DFT results

| Crystal | Symmetry | System | Theory | Remark | Result | experiment |
|---|---|---|---|---|---|---|
| VPt3Te8 | P-3m1 | hafnium-for-platinum substitution (Hf_Pt) (site 2 of 2), 1 in 9 | rVV10 | - | substitution energy -0.23 eV | - |
| TaWMoSi6 | I4mm | - | HSE06 | - | calculated band gap 0.00 eV | - |
| Li2BrI | I-42d | (110) facet, 6.4 Å film | HSE06 | - | surface energy 0.15 J/m2 | - |
| V3WAl2C2 | P3m1 | neutral tungsten-site vacancy (v_W), 32-atom cell, from the pure elements | HSE06 | doubtful: it includes the strain energy of another functional's geometry | defect formation energy 1.89 eV | - |
| Ge7Si | Pm | neutral silicon-site vacancy (VSi), 32-atom cell, Si-rich | PET-OMat-S (machine-learned potential) | - | defect formation energy 2.40 eV | - |
| Bi5SbSe2Te7 | P1 | neutral interstitial bismuth (Bi_i), 30-atom cell | r2SCAN+D3(BJ) | - | largest shift of a host atom 1.066 Å | - |
| La2BiO2 | I4/mmm | - | LDA | - | density of states within about 0.4 eV of the Fermi level 0.159 states/eV per atom | - |
| Ti4InBiN2 | P-6m2 | - | rev-vdW-DF2 | - | density of states within about 0.4 eV of the Fermi level 0.637 states/eV per atom | - |
| V4O2HF7 | P1 | - | PBEsol | - | bulk modulus 80 GPa | - |
| CsHgFCl2 | P21/m | (010) facet, 9.0 Å film | MS-B86bl | doubtful: the cells may differ in a second way, such as a distortion that only some of them made, so their differences needn't come from the stated change | calculated smallest direct gap 3.077 eV | - |
| Mo3VSe3Te5 | P3m1 | neutral vanadium on the molybdenum site (site 2 of 3), 36-atom cell, from the pure elements | HSE06 | doubtful: it includes the strain energy of another functional's geometry | defect formation energy -0.17 eV | - |
| TiV8Mo3 | P3m1 | manganese-for-vanadium substitution (Mn_V) (site 1 of 4), 1 in 24 | HSE06 | - | density of states within about 0.4 eV of the Fermi level 0.436 states/eV per atom | - |
| VMoPt12Pd2 | I4/mmm | - | MACE-MPA-0 (machine-learned potential) | - | transverse speed of sound in a polycrystal 2.069 km/s; elastic Debye temperature 278.3 K | - |
| BaCuCoF6 | C2 | neutral Cu interstitial, 27-atom cell | r2SCAN+rVV10 | - | net spin moment of the cell 11 μB; largest spin moment on one atom 2.690 μB | - |
| Cs2Mg2Zn6As5P | Fmm2 | - | r2SCAN | - | mean electron mass 0.23 m_e | - |
| CoPt2 | P-62m | - | HSEsol | doubtful: the run may have ended in a false, metastable or unconverged electronic or spin state | density of states within about 0.4 eV of the Fermi level 0.384 states/eV per atom; spin polarisation near the Fermi level -39.92 %; largest spin moment on one atom 2.465 μB | - |
| W2S3Se | Imm2 | neutral H interstitial, 24-atom cell, from the pure elements | rVV10 | - | defect formation energy 1.35 eV | - |
| MgNbPd6 | P4/mmm | Ti substituting for Nb, 1 in 4 | SG4 | doubtful: it includes the strain energy of another functional's geometry | substitution energy -0.52 eV | - |
| RuCo2Cu | I-4m2 | neutral copper-site vacancy (VCu), 36-atom cell, from the pure elements | r2SCAN+rVV10 | - | defect formation energy 1.68 eV | - |
| AlSb | F-43m | Pb substituting for Al, 1 in 27 | r2SCAN+rVV10 | - | calculated widest gap near the Fermi level 0.419 eV; calculated gap between filled and empty levels 0.000 eV | undoped AlSb (sphalerite, F-43m): band gap = 1.6 eV (298 K) |
| Ti3TaGa2C2 | P3m1 | (11-20) facet, 6.1 Å film | PET-OMat-S (machine-learned potential) | - | surface energy 2.30 J/m2 | - |
| Co5Ag2Cu | P3m1 | - | PBEsol | - | density of states within about 0.4 eV of the Fermi level 0.868 states/eV per atom; spin polarisation near the Fermi level -59.86 %; largest spin moment on one atom 1.748 μB | - |
| In3Al2AsSb4 | C2 | - | PET-OMAD-S+D3(BJ) (machine-learned potential) | - | lowest optical phonon at the zone centre (negative if imaginary) 48.61 cm⁻¹ | - |
| SrAu4Zn6 | P-6m2 | neutral Zn-on-Au antisite (8-fold site), 33-atom cell | TM | - | density of states within about 0.4 eV of the Fermi level 0.374 states/eV per atom | - |
| Al4PAsSb2 | Cm | - | HSEsol | - | calculated band gap 1.42 eV | - |
| AgAlTe2 | I-42d | gadolinium-for-silver substitution (GdAg), 1 in 10 | mBEEF | doubtful | net spin moment of the cell 8.75 μB; largest spin moment on one atom 7.325 μB | - |
| HfMn2P2 | I4/mmm | - | LDA | - | lowest optical phonon at the zone centre (negative if imaginary) 109.4 cm⁻¹ | - |
| TiMnRhGe | F-43m | - | r2SCAN | - | mean electron mass 3.03 m_e | - |
| SrPdAg4 | F-43m | neutral silver-site vacancy (VAg), 24-atom cell | PBEsol | - | density of states within about 0.4 eV of the Fermi level 0.308 states/eV per atom | - |
| CuBiO3 | P21/c | (001) facet, 8.4 Å film | HISS | - | calculated smallest direct gap 2.687 eV | - |
| fergusonite LuNbO4 | C2/c | - | HSE06 | - | lattice constant a 6.982 Å; lattice constant b 10.86 Å; lattice constant c 5.039 Å; density 7.729 g/cm³; mean distance to the nearest neighbour 1.937 Å; β of the conventional cell 131.7 ° | a = 6.981, b = 10.827, c = 5.041 Å (single crystal, single-crystal X-ray diffraction, on the paper's own axes) |
| Mg14SiSb | P-6m2 | neutral Mg vacancy (next to 12 Mg), 32-atom cell | r2SCAN | - | density of states within about 0.4 eV of the Fermi level 0.363 states/eV per atom | - |